1. Co2PtNi3Al6, (100) film, about 12 Å thick ({102} on the underlying tetragonal axes): r²SCAN calculated VBM–CBM gap 0.00 eV
2. CoPbO6At [P312]: r²SCAN calculated VBM–CBM gap 0.42 eV
3. ScPt4In3 intermetallic [C2/m]: HSE06 calculated VBM–CBM gap 0.00 eV
4. Cu4Al intermetallic [I4/m], (1 0 1) surface plane, slab thickness = 9.2 Å: HSE06 calculated VBM–CBM gap 0.00 eV
5. Cs2NaTiBr6 [Fm-3m], (110) surface, 11.5 Å film: HSE06 calculated VBM–CBM gap 2.26 eV
6. BaMgY2O5 (barium magnesium yttrium oxide) [Immm]: HSE06 calculated VBM–CBM gap 4.51 eV
7. ScTi2PtN [I4/mcm], (100) surface, 11.4 Å film: HSE06 calculated VBM–CBM gap 0.00 eV
8. Zr2S3 [R-3], (11-20) surface, 12.3 Å film: r2SCAN+SOC calculated VBM–CBM gap 0.00 eV
9. Mn2TiS4 (manganese titanium sulfide) [C2/m]: HSE03 calculated VBM–CBM gap 0.00 eV
10. Ba4H4Se4I3Br [Cm]: HSE06 calculated VBM–CBM gap 4.26 eV
11. Zr3SiO [Cmcm], (100) surface, 3.5 Å film: HSE12s calculated VBM–CBM gap 0.00 eV
12. Cd4FeOSe4 (1 0 0) [I-4], slab thickness = 4.5 Å: HSE06 calculated VBM–CBM gap 0.40 eV
13. Sc8AsPS4 [Amm2]: vdW-DF2 calculated VBM–CBM gap 0.00 eV
14. Y2NiZn, (110) film, about 10 Å thick, with Cu for the outermost Y: vdW-DF-cx calculated VBM–CBM gap 0.00 eV
15. KLi2Sb, (010) film, about 14 Å thick (on the ordered crystal's own axes): GW (G₀W₀@PBE) calculated VBM–CBM gap 2.01 eV
16. CuIn intermetallic [P6/mmm], (10-10) surface plane, slab thickness = 10.7 Å: PBEsol calculated VBM–CBM gap 0.00 eV
17. Zr3TaSe8 (zirconium tantalum selenide) [C2/m]: optB88-vdW calculated VBM–CBM gap 0.00 eV
18. Ta2Nb5 intermetallic [I4/mmm], (1 1 0) surface plane, slab thickness = 6.9 Å: HSE06 calculated VBM–CBM gap 0.00 eV
19. AuBi intermetallic, (001) slab, around 12 angstroms thick, outermost gold swapped out for copper: PBEsol calculated VBM–CBM gap 0.00 eV
20. Fe5CoPt4 intermetallic [Pmmm]: HSE06 calculated VBM–CBM gap 0.00 eV
21. Cs2CaClI3 [Immm]: PBEsol calculated VBM–CBM gap 4.13 eV
22. W2B (tungsten boride) [I4/mcm], (1 0 1) surface plane, slab thickness = 9.0 Å: AM05 calculated VBM–CBM gap 0.00 eV; vs experiment: bulk W2B (I4/mcm): band gap 0 eV (a metal, no gap)
23. HgS (mercury sulfide) [P42/mnm], (1 0 1) surface plane, slab thickness = 14.4 Å: HSE06 calculated VBM–CBM gap 2.97 eV; vs experiment: bulk HgS (α (cinnabar, hexagonal), P3121): band gap 2.0 eV
24. Ir3Ge (iridium germanide) [I4/mcm], (1 0 1) surface plane, slab thickness = 6.6 Å: HSE06 calculated VBM–CBM gap 0.00 eV
25. LaAuO3 (lanthanum gold oxide) [P21/m]: HSEsol calculated VBM–CBM gap 3.35 eV
26. Sc3RhNi2 [P4/mmm], (110) surface, 4.4 Å film: HSE06 calculated VBM–CBM gap 0.00 eV
27. Sc5SiSe4 (1 0 0) [I4/m], slab thickness = 17.1 Å: PBEsol calculated VBM–CBM gap 0.00 eV
28. FePt2 intermetallic [I4/mmm], (0 0 1) surface plane, slab thickness = 22.6 Å: HSE12s calculated VBM–CBM gap 0.00 eV
29. Ti2Au [I4/mmm], (001) surface, 16.7 Å film: HSE03 calculated VBM–CBM gap 0.00 eV
30. Al2S2Se [C2/m], atomically thin sheet, 2-layer stack: HSE06+D3 calculated VBM–CBM gap 3.09 eV
31. Cu2SiS3 [Imm2], (100) surface, 10.9 Å film: HISS calculated VBM–CBM gap 2.09 eV; vs experiment: bulk Cu2SiS3 (phase not stated): band gap 2.56 eV
32. CuSbS3 [C2/m]: LDA calculated VBM–CBM gap 0.39 eV